Simulation summary

* ScTiC<sub>2</sub> [R-3m, No. 166]: PET-OMat-S (machine-learned potential) Hill-averaged shear modulus G<sub>H</sub> 111.6 GPa, E<sub>VRH</sub> 280.6 GPa, elastic modulus C<sub>11</sub> 331.4 GPa, elastic modulus C<sub>12</sub> 120.5 GPa, elastic modulus C<sub>13</sub> 122.2 GPa, elastic modulus C<sub>33</sub> 341.1 GPa
* TiSnSe<sub>4</sub> [P2/m, No. 10], ultrathin sheet, 2 ML: vdW-DF2 density of electronic states g(E) within roughly 0.2 eV on either side of the Fermi level 0.279 states/eV per atom
* GeS, sheet: PBE ionisation energy 5.01 eV
* MoReS<sub>4</sub> [C2/m, No. 12], ultrathin sheet, 2 ML: PBE+D3(BJ) density of electronic states g(E) within roughly 0.2 eV on either side of the Fermi level 0.462 states/eV per atom
* SnSi<sub>5</sub>C<sub>6</sub> [P3m1, No. 156], N dopant on a C site (site 2 of 6), substitution level 1/24: PBE (remark: doubtful: it includes the strain energy of another functional's geometry) substitution energy -0.29 eV
* tetragonal WSi<sub>2</sub> [I4/mmm, No. 139], As dopant on a Si site, doped with 25% arsenic: PBE density of electronic states g(E) within roughly 0.4 eV on either side of the Fermi level 0.271 states/eV per atom
* ZnS(001) surface [P4<sub>2</sub>/mnm, No. 136], 11.4 Å thick layer: PBE+D3(BJ) (remark: doubtful: it includes the strain energy of another functional's geometry) surface energy γ 0.69 J m⁻²
* CrTiHfN<sub>3</sub>(010) surface [Imm2, No. 44], 8.6 Å thick layer: MACE-MPA-0 (machine-learned potential) surface energy γ 1.19 J m⁻²
* NaYSe<sub>2</sub> [R-3m, No. 166]: r²SCAN ω<sub>max</sub>(Γ) of the simulation cell 221.8 1/cm
* Y<sub>2</sub>BiO<sub>2</sub>(100) surface [I4/mmm, No. 139], 5.8 Å thick layer: r²SCAN surface energy γ 1.08 J m⁻²
* PtCu<sub>2</sub>(11-20) surface [P-3m1, No. 164], 5.4 Å thick layer: MEAM (force field) surface energy γ 1.73 J m⁻²
* InGa2PAs2 [P3m1], Pb substituting for In, 1 in 4: rSCAN calculated HOMO-LUMO gap 0.000 eV
* α-quartz SiO<sub>2</sub>(0001) surface, 7.3 Å thick layer: PBE ionisation energy 8.48 eV; vs experiment: SiO2 (amorphous): ionisation energy = 9.4 eV
* GaAlP<sub>2</sub>(11-20) surface [P3m1, No. 156], 3.9 Å thick layer: r²SCAN electron affinity (EA) 3.72 eV
* SiSSe [P3m1, No. 156], ultrathin sheet, 4 ML: CHGNet 0.3.0+D3(BJ) (machine-learned potential) cleavage energy E<sub>cl</sub> 0.41 J m⁻²
* BiSbS<sub>3</sub>, Pb dopant on a Bi site in a sheet, substitution level 1/4: HSEsol calculated widest band gap in the vicinity of the Fermi level 0.909 eV, calculated HOMO-LUMO gap 0.000 eV, highest spin moment of any atom 0.095 μ_B
* Au<sub>3</sub>AsS<sub>3</sub> [R3c, No. 161], Zn dopant on an As site, substitution level 1/4: PBEsol unit cell dimension a 10.36 Å, cell length c 9.172 Å, average bond length at the dopant site (3 nearest neighbors) 2.315 Å, ΔV<sub>atom</sub>/V<sub>atom</sub> -1.566 %
* SrMg2FeH8 [P-3m1]: HSE06 calculated energy gap 3.84 eV
* Li<sub>2</sub>AgIn [F-43m, No. 216], neutral In-on-Ag antisite, 32-site supercell, all Δμ = 0 relative to the elemental phases: r²SCAN ΔE<sub>f</sub> -0.24 eV
* BaSrZnTeO<sub>6</sub> [F-43m, No. 216]: PBEsol+U Debye temperature from elastic constants 450.4 K
* delafossite PdCoO<sub>2</sub>(11-20) surface, 7.2 Å thick layer: PBE surface energy γ 1.41 J m⁻²
* α-W(110) surface, 13.5 Å thick layer: PBEsol work function Φ 4.93 eV; vs experiment: work function = 5.1 eV ((110) face, clean metal, UV photoelectron spectroscopy)
* MnGa2S4 [I-4]: PBE unit cell dimension a 5.483 Å, cell length c 10.47 Å; vs experiment: a = 5.46 Å (single crystal, X-ray diffraction)
* 2H-TaS<sub>2</sub>, ultrathin sheet, 4 ML: LDA work function Φ 6.22 eV; vs experiment: TaS2 (P63/mmc): work function = 5.6 eV